monoclinic RhNi2Cu5 [C2/m] by WC => mean density of states in a window of roughly ±0.2 eV centred on E_F 1.117 states/eV per atom
orthorhombic Ba2ZnBi2 [Ibam], -1.2% axial strain in the [010] direction by MACE-MPA-0 (machine-learned potential) => total energy per atom referenced to zero strain 0.917 meV atom⁻¹, uniaxial tensile stress (negative in compression) -0.640 GPa
NbCoPb [P-62m] by OFR2 => net spin moment 0.2 Bohr magnetons per atom
indium orthovanadate-V by DFT-PBEsol => volume 11 Å³ per atom; vs measured: InVO4 (Cmcm): volume 13.53 Å³/atom (diffraction)